the (031) orthorhombic Sr₃Pd₂Ga₉ surface in Immm, #71 was studied in r2SCAN+rVV10, where its vacuum work function equals 3.30 eV.
Within r²SCAN, orthorhombic HoTlIn in Cmmm, #65 (remark: 4f levels left out) is found to have a theoretical band gap E_g of 0.00 eV.
Interstitial H in Ti5Bi in Cmmm was studied in r2SCAN+rVV10, where its single-atom hydrogen binding energy in the host equals 0.78 eV, its relaxation volume of one H interstitial equals 1.5 Å³ and its change in total cell magnetisation on addition of one hydrogen atom equals 0.11 Bohr magnetons.
Pd4Sn in Cmmm was studied in r²SCAN, where its shear modulus μ equals 35 GPa and its Young's modulus equals 98 GPa.
orthorhombic Sc₂CuGa₃ in Pmm2, #25 was studied in r2SCAN+rVV10, where its theoretical band gap E_g equals 0.00 eV.
Within HSE06, monoclinic PbGe₃S₄ in Pm, #6 is found to have a theoretical E_g^dir of 1.82 eV and a theoretical band gap including spin-orbit coupling of 1.05 eV.
Within r²SCAN, an O interstitial in orthorhombic Sc₃RhO in Cmcm, #63 is found to have a single-atom oxygen binding energy in the host of 5.24 eV, a relaxation volume of one O interstitial of 8.5 Å³ and a change in total cell magnetisation on addition of one oxygen atom of 0.00 Bohr magnetons.
Within HSE06, cubic ZnSc₂O₄ in Fd3̄m, #227 is found to have a theoretical E_g^dir of 4.91 eV.
Within r2SCAN+rVV10, tetragonal ZrIn₁₅As₁₆ in I4̄2m, #121 is found to have an atomic volume of 28.2 Å³/atom.
Within r2SCAN, without spin-orbit coupling, over all directions, orthorhombic Ga₃SiCN₃ in Pmn2₁, #31 is found to have a conduction-band effective mass of 0.28 m_e.
Within r2SCAN+rVV10, ZnCN2 in I-42d is found to have an atomic volume of 12.8 Å³/atom. Experimentally, it has a volume of 13.16 Å³/atom (293 K, diffraction).
Fe4Pd in Fmmm was studied in r²SCAN, where its magnetic moment equals 2.30 Bohr magnetons per atom.
Within RPBE, the (221) orthorhombic W₅Pt₃ surface in Cmmm, #65 is found to have a RPBE molecular adsorption energy of N₂ of -1.05 eV.
tetragonal Mg₇Pt₂Au₂ in I4/mmm, #139 was studied in r²SCAN, where its shear modulus μ equals 33 GPa and its Young's modulus equals 87 GPa.
rhombohedral Hg₁₃Cd₂ in R3̄m, #166 was studied in r²SCAN, where its theoretical band gap E_g equals 0.00 eV.
Within r²SCAN, the (110) tetragonal MgNiO₂ surface in P4/mmm, #123 is found to have an IP of 4.57 eV.
the (010) orthorhombic Mn₃Co surface in Cmcm, #63 was studied in r²SCAN, where its surface energy σ equals 1.88 J/m^2.
cubic HgGa₂O₄ in Fd3̄m, #227 was studied in HSE06, where its theoretical E_g^dir equals 2.18 eV and its theoretical band gap including spin-orbit coupling equals 2.10 eV.
hexagonal Cd₄ZnS₅ in P6₃mc, #186 was studied in r²SCAN, where its magnetic moment equals 0.00 Bohr magnetons per atom.
Within an optimally tuned hybrid with spin-orbit coupling, triclinic RbCdGeAs₂ in P1̄, #2 is found to have a theoretical band gap E_g of 1.43 eV.
cubic W₇Mo₂₄Pt in Fm3̄m, #225 was studied in r²SCAN, where its E_f equals 0.01 eV atom⁻¹.
Within r2SCAN+rVV10, the (0001) rhombohedral SrMg₆Al₂ surface in R3̄m, #166 is found to have a surface energy σ of 0.80 J/m^2.
tetragonal Hf₃Ge in P4₂/n, #86 was studied in r2SCAN+rVV10, where its E_f equals -0.54 eV atom⁻¹.
triclinic FeSc₁₇Ir₆O₃₆ in P1, #1 was studied in r²SCAN, where its bulk modulus K equals 197 GPa.
the (112̄0) trigonal Ti₂Nb₃Mo₄ surface in P3̄m1, #164 was studied in r²SCAN, where its vacuum work function equals 4.60 eV.
Within r2SCAN+rVV10, the (111) chalcopyrite CuInS₂ surface (remark: may be polar) is found to have a surface energy σ of 0.77 J/m^2.
tetragonal NdZnAsO in P4/nmm, #129 was studied in HSE06, where its atomic volume equals 18.6 Å³/atom.
BaBS3 in P1 was studied in r²SCAN, where its atomic volume equals 25.8 Å³/atom.
The (010) surface of InGa7Se20 in Cm was studied in r2SCAN+rVV10 (remark: perhaps lowered by a distortion), where its surface energy σ equals 0.46 J/m^2.
Within r2SCAN+U, trigonal Sc₂MoO₆ in P321, #150 is found to have a maximum eigenvalue of the hole effective-mass tensor of 8.09 m_e, an energy separation to the next band at the valence band maximum of 0.12 eV, a smallest separation ΔE_min to the next band for near-edge hole states of 0.00 eV and a splitting between the spin-up and spin-down valence band maxima of 0.00 eV.
the (231) tetragonal Cu₄GeP₈ surface in I4₁/a, #88 was studied in r2SCAN+rVV10, where its surface energy σ equals 1.04 J/m^2.
the (010) orthorhombic Ba₇HfTa₈O₁₆N₈ surface in Pmm2, #25 was studied in r²SCAN, where its surface energy σ equals 1.36 J/m^2.